First-principles data

A F dopant on an O site in NiCoO$_2$ (space group #166) (12.5% F-doped) was studied in DFT (PBEsol) (remark: not the ground state), where its lattice constant a equals 2.882 Å, its lattice constant c equals 15.29 Å, its mean distance from the doped site to its 6 nearest neighbours equals 2.242 Å and its change in volume per atom equals 3.866 %.
Within DFT (PBEsol), Y2In (space group P63/mmc) is found to have a lattice constant a of 5.327 Å, a lattice constant c of 6.647 Å, a density of 5.950 g/cm³, a mean distance to the nearest neighbour of 3.158 Å and a shortest distance between two atoms of 3.075 Å. Measurements on it find a = 5.36, c = 6.765 Å (powder).